{"compound": "BaPtGe3", "space_group": "I4mm", "system": "(100) surface, 4.6 Å film", "method": "BEEF-vdW", "work function Φ [eV]": 3.79}
{"compound": "Sc₂InN", "space_group": "P6₃/mmc", "system": "(10-10) surface, t_film = 11.2 Å", "method": "HSE06", "remark": "doubtful: it includes the strain energy of another functional's geometry", "specific surface energy [J m-2]": 1.77}
{"compound": "Cd₄S₃Te", "space_group": "Cm", "system": "(0 1 0) surface, t_film = 6.4 Å", "method": "BLYP", "valence band maximum below the vacuum level [eV]": 5.51}
{"compound": "wolframite-type gallium tantalate", "space_group": "P2/c", "system": "Ag substituting for Ga, substitution level 1/4", "expt.": "undoped GaTaO4 (P2/c): band gap = 4.61 eV (powder, diffuse reflectance)", "method": "LMBJ", "theoretical largest gap near E_F [eV]": 2.794, "theoretical E_gap (HOMO-LUMO) [eV]": 1.445}
{"compound": "ScSe2", "space_group": "C2/m", "method": "HISS", "theoretical band gap [eV]": 1.31}
{"compound": "Mg₂Ga₄SnGeN₈", "space_group": "Amm2", "method": "TASK", "remark": "doubtful", "m_h* (harmonic average over directions) [m_0]": 1.272}
{"compound": "TiCoP", "space_group": "Pnma", "method": "PBEsol+DMFT", "largest local d moment surviving at long times in the paramagnet [μB]": 0.061, "highest instantaneous on-site magnetic moment of the d electrons [μB]": 1.613, "quasiparticle mass enhancement factor m*/m_b": 1.248}
{"compound": "GaAl4B3P8", "space_group": "Cm", "method": "PET-MAD-S 1.6 (machine-learned potential)", "bulk modulus K [GPa]": 98}
{"compound": "Mg₇ReP₄N₁₂", "space_group": "P1", "system": "close dopant pair", "method": "TM", "remark": "doubtful: it includes the strain energy of another functional's geometry", "defect pairing energy (negative when pairing is favourable) [eV]": -2.398}
{"compound": "MgV₂O₄", "space_group": "Imma", "system": "Ag substituting for Mg, substitution level 1/4", "method": "r2SCAN", "lattice parameter a [Å]": 5.923, "cell parameter along the b axis [Å]": 5.972, "cell length c [Å]": 8.480, "mean distance between the dopant and its 6 nearest neighbours [Å]": 2.311, "change in cell volume per atom [%]": 2.088}
{"compound": "In₆Se₃S₅", "space_group": "R3m", "system": "N substituting for S (site 1 of 3), substitution level 1/10", "method": "MACE-MPA-0 (machine-learned potential)", "substitution energy [eV]": 1.25}
{"compound": "RuCuAl₄", "space_group": "P4/mmm", "method": "PBEsol", "density of states within about 0.4 eV of the Fermi energy [states/eV per atom]": 0.483}